Calculated properties

formula & space group & method & result & measured \\
\hline
YRbP2O7 & P21/c, No. 14 & r2SCAN meta-GGA & atomic volume 16.2 Å³ per atom & volume 15.96 Å³/atom (293 K, diffraction) \\
PaCrS4 & C2/c, No. 15 & r2SCAN meta-GGA & shortest Cr–S bond length 2.41 angstrom; shortest Pa–S bond length 2.57 angstrom & - \\
C12H20N6O8S2Zn & C2/m & r2SCAN+rVV10 & energy above the ground-state hull 333 meV atom⁻¹; cohesive energy of the solid 4.37 eV per atom; ρ 1.66 g/cm³ & - \\
ordered Rb0.5K0.25Na0.25Br & P2/m, No. 10 & r2SCAN+rVV10 & me* 0.38 m0 & - \\